DFT results

K3Nb2AsSe11 (Cc), on the r2SCAN+rVV10 structure; r2SCAN0; calculated band gap 2.76 eV
zinc-blende HgSe (No. 216); r2SCAN+rVV10; calculated band gap 0.00 eV [measured: band gap 0.0 eV (zero-gap material)]
Tl₂Te₃ (thallium telluride) (No. 9); HSEsol; calculated band gap 0.69 eV [measured: Tl2Te3 (C2/c): band gap 0.7 eV]
Bi₂I₄O₁₃ (No. 19), r2SCAN-optimized structure; PBE0; calculated band gap 5.19 eV
defect chalcopyrite ZnGa2Se4 (I-4); HSE; calculated band gap 2.46 eV [measured: band gap 2.2 eV (defect chalcopyrite, 298 K, approximate)]
Bi2O2Se (I4/mmm), on the r2SCAN structure; G0W0 from PBE; calculated band gap 1.09 eV
Tl4PbTe3 (I4/mcm), on the r2SCAN+rVV10 structure; QSGW; calculated band gap 0.85 eV [measured: band gap 0.19 eV (tetragonal, single crystal, ellipsometry / UV-vis diffuse reflectance)]
cubic vacancy-ordered double perovskite Rb₂TeI₆; GGA-PBE; calculated band gap 1.32 eV [measured: Rb2TeI6 (P4/mnc): optical gap 1.43 eV (optical)]
scheelite-type CaMoO₄; revPBE; calculated band gap 3.44 eV [measured: band gap 4.76 eV (single crystal, optical absorption edge)]
CaZn₂N₂ (calcium zinc nitride) (No. 164); HSE; calculated band gap 1.87 eV [measured: band gap 1.8 eV (trigonal P-3m1, powder, 300 K, diffuse reflectance)]
cotunnite-type BaH₂; optB88-vdW; calculated band gap 2.96 eV
SrSn₂Se₄ (strontium tin selenide) (No. 43); GGA-PBEsol (remark: it relaxed far from the starting structure); calculated band gap 1.09 eV